Simulation summary

Calculations on Rh (P6_3/mmc) with GFN1-xTB (tight binding) (remark: without LO-TO splitting) yield an ω_max(Γ) of 191 1/cm.
With PBE, we obtain for villiaumite (NaF) (uniaxial strain ε = -2% along [110]) (remark: without LO-TO splitting) an ω_max(Γ) of 241 1/cm. As measured, unstrained NaF (Fm-3m) has a highest zone-centre phonon of 250.5 cm⁻¹.
Calculations on AgInPCl (P3m1) (+4.5% biaxial strain in the (10-10) plane) with PET-OMAD-S+D3(BJ) (machine-learned potential) (remark: without LO-TO splitting) yield an ω_max(Γ) of 331 1/cm.
With GFN1-xTB (tight binding), we obtain for ZrSi5N8 (I-4) (remark: without LO-TO splitting) an ω_max(Γ) of 839 1/cm.